DFT results

Formula & Symmetry & Case & Theory & Remark & Result & lab value \\
\hline
CdHg2S3 & C2 & - & DD-RSH-CAM & - & computed widest gap in the density of states around E$_F$ 2.430 eV; computed energy separation between the highest filled and lowest empty states 2.430 eV & - \\
trigonal Ti$_2$V$_5$W$_5$ & P3m1, no. 156 & $\mathrm{Ta_{V}}$ (next to 2 Ti, 3 V and 9 W), substitution level 1/15 & r²SCAN & - & energy of substitution 0.08 eV & - \\
LaZnSi & F222 & - & MACE-MPA-0 (machine-learned potential) & - & K$_0$ 70 GPa & - \\
tetragonal FrK$_2$NbO$_4$(100) surface & I$\bar{4}$2m, no. 121 & slab thickness = 13.0 Å & HSE06 & - & average nearest-neighbor distance ⟨d$_{NN}$⟩ 2.193 angstrom; height difference between the highest and lowest nuclei in the film 11.46 angstrom; smallest interatomic separation 1.824 angstrom & - \\
tetragonal Ba$_3$Tb$_2$O$_5$Cl$_2$ & I4/mmm, no. 139 & $\mathrm{Br_{Cl}}$, substitution level 1/4 & r²SCAN & - & computed widest gap in the density of states around E$_F$ 2.470 eV; computed energy separation between the highest filled and lowest empty states 1.240 eV & - \\
monoclinic Nb$_2$TiVS$_5$O$_3$ & Cm, no. 8 & - & optB86b-vdW+U & - & N(E) within ~0.4 eV of E$_F$ 0.184 states/eV per atom; spin polarization around the Fermi energy 13.44 %; maximum local spin moment 1.855 μB & - \\
wurtzite ZnTe & - & - & HSE06 & - & computed widest gap in the density of states around E$_F$ 2.264 eV; computed energy separation between the highest filled and lowest empty states 2.264 eV & ZnTe (P63mc): band gap = 2.3 eV (nanostructure, micro-photoluminescence of single nanowires at room temperature) \\
rhombohedral Ba$_2$AuO$_2$Cl & R$\bar{3}$m, no. 166 & $\mathrm{Se_{Cl}}$, substitution level 1/7 & HSE06 & - & computed widest gap in the density of states around E$_F$ 3.294 eV; net spin magnetic moment per cell 1 μB & - \\
hexagonal BaNi$_4$Ga$_6$ & P$\bar{6}$m2, no. 187 & $\mathrm{V_{Ga}}^{0}$ (11-fold site), 33 atoms/cell & r²SCAN & - & mean radial displacement of the defect's first coordination shell (positive outward) -0.010 angstrom; largest displacement magnitude among host-lattice atoms 0.085 angstrom & - \\
orthorhombic MgZnSe$_2$(010) surface & Pna2$_1$, no. 33 & slab thickness = 8.2 Å & HSE06 & - & E$_{vac}$ − E$_{VBM}$ 6.71 eV & - \\
Pt7Cu & Fm-3m & Ti substituting for Pt (next to 2 Cu and 10 Pt), 1 in 28 & HISS & - & N(E) within ~0.4 eV of E$_F$ 0.651 states/eV per atom & - \\
monoclinic Sr$_2$PrSbO$_6$ & P2$_1$/c, no. 14 & $\mathrm{V_{Pr}}^{0}$, 40-atom simulation cell, with respect to the elemental phases & r²SCAN & doubtful: it includes the strain energy of another functional's geometry & defect formation enthalpy ΔH$_f$ 7.95 eV & - \\
orthorhombic BeSiN2 & Pna21 & Cu substituting for Si, 1 in 8 & LDA & - & computed widest gap in the density of states around E$_F$ 4.170 eV; computed energy separation between the highest filled and lowest empty states 0.211 eV & - \\
hexagonal KAuTe & P6$_3$/mmc, no. 194 & - & r²SCAN & - & lattice constant a 4.714 angstrom; c-axis lattice parameter 9.785 angstrom & a = 4.646, c = 9.744 Å (InNi2 (filled NiAs) type) \\
Li2MgZrSe2S2 & P2/m & - & GGA-PBEsol & - & Se–neighbour distance averaged over the 6 closest atoms 2.656 angstrom; S–neighbour distance averaged over the 6 closest atoms 2.658 angstrom & - \\
Ag5Al3 & R3m & Si substituting for Al (site 1 of 3), 1 in 12 & OFR2 & doubtful: it includes the strain energy of another functional's geometry & energy of substitution 0.55 eV & - \\